{"formula": "AlGa2PSb2", "sg": "P3m1", "case": "substitutional Ge impurity at the Al site (GeAl), 1 in 4", "xc": "DFT (PBE)", "electronic density of states near the Fermi level (within about 0.4 eV) [states/eV per atom]": 0.124}
{"formula": "IrLaSi3", "sg": "I4mm", "case": "substitutional Pt impurity at the Ir site (PtIr), 1 in 5", "xc": "DFT-LDA", "electronic density of states near the Fermi level (within about 0.4 eV) [states/eV per atom]": 0.332}
{"formula": "lautite (CuAsS)", "case": "neutral As-site vacancy (VAs), 24-atom cell", "xc": "DFT (PBEsol)", "electronic density of states near the Fermi level (within about 0.4 eV) [states/eV per atom]": 0.291}
{"formula": "Al2SrSi2", "sg": "P-3m1", "case": "substitutional In impurity at the Si site (InSi), 1 in 12", "xc": "r2SCAN meta-GGA", "electronic density of states near the Fermi level (within about 0.4 eV) [states/eV per atom]": 0.175}
{"formula": "Heusler AlRu2Ti", "sg": "Fm-3m", "case": "substitutional Hf impurity at the Ti site (HfTi), 1 in 8", "xc": "DFT (PBE)", "remark": "doubtful", "electronic density of states near the Fermi level (within about 0.4 eV) [states/eV per atom]": 0.728}
{"formula": "Fe3CoNi4B4", "sg": "Amm2", "xc": "vdW-DF-cx", "electronic density of states near the Fermi level (within about 0.4 eV) [states/eV per atom]": 0.853, "spin polarization near E_F [%]": -25.52, "maximum site-projected spin moment [μB]": 2.029}
{"formula": "NiNd2O4", "sg": "I4/mmm", "observed": "NiNd2O4 (low-temperature tetragonal (LTT) Ruddlesden-Popper, P42/ncm): ordered moment = 3.2 μB (powder, for Nd, 1.5 K, earlier experiment)", "xc": "DFT (PBEsol)", "electronic density of states near the Fermi level (within about 0.4 eV) [states/eV per atom]": 1.752, "spin polarization near E_F [%]": 88.14, "maximum site-projected spin moment [μB]": 2.674}
{"formula": "ThRhSi3", "sg": "I4mm", "case": "neutral Th interstitial, 25-atom cell", "xc": "DFT (PBEsol)", "electronic density of states near the Fermi level (within about 0.4 eV) [states/eV per atom]": 0.419}
{"formula": "B20 rhodium monogermanide", "sg": "P213", "xc": "r2SCAN meta-GGA", "remark": "doubtful", "electronic density of states near the Fermi level (within about 0.4 eV) [states/eV per atom]": 0.272}
{"formula": "NbTiCN", "sg": "P4/mmm", "xc": "DFT (PBE)", "electronic density of states near the Fermi level (within about 0.4 eV) [states/eV per atom]": 0.403}
{"formula": "Ag", "sg": "Fm-3m", "case": "Mg substituting for Ag, 1 in 27", "xc": "DFT-LDA", "remark": "doubtful", "electronic density of states near the Fermi level (within about 0.4 eV) [states/eV per atom]": 0.295}
{"formula": "CuAl2", "sg": "P-3m1", "case": "neutral N interstitial (N_{i}), 27-atom cell", "xc": "DFT (PBEsol)", "electronic density of states near the Fermi level (within about 0.4 eV) [states/eV per atom]": 0.288}
{"formula": "WMoS2Te2", "sg": "Pm", "xc": "vdW-DF", "remark": "doubtful: it relaxed to a cell whose proportions differ from the given one's by over 8%", "electronic density of states near the Fermi level (within about 0.4 eV) [states/eV per atom]": 0.328}
{"formula": "Zr6Co4GeSi5", "sg": "Cm", "xc": "r2SCAN meta-GGA", "electronic density of states near the Fermi level (within about 0.4 eV) [states/eV per atom]": 0.693}
{"formula": "AgCuSn", "sg": "I4/mmm", "case": "Zn substituting for Sn, 25% Zn", "xc": "DFT (PBEsol)", "electronic density of states near the Fermi level (within about 0.4 eV) [states/eV per atom]": 0.337}
{"formula": "TaZrNb2W2", "sg": "Pmma", "xc": "DFT (PBEsol)", "electronic density of states near the Fermi level (within about 0.4 eV) [states/eV per atom]": 0.599}